Calculated properties

According to LDA, SiGe2N4 (space group Imma) has an energy of formation of -0.76 eV per atom.
According to SevenNet-l3i5+D3(BJ) (machine-learned potential), MgSn3O4 (space group Pmm2) has a bulk modulus of 35 GPa.
According to PBEsol, the (001) surface of SnSiO4 (space group P-421m) (11.9 Å film) has a mean distance to the nearest neighbour of 1.852 Å, a distance between the film's outermost nuclei of 10.33 Å and a shortest distance between two atoms of 1.766 Å.
According to PBEsol, rock-salt YBi has a lattice constant a of 6.236 Å, a density of 8.158 g/cm³, a mean distance to the nearest neighbour of 3.118 Å and a shortest distance between two atoms of 3.118 Å. Experimentally, it has a = 6.261 Å.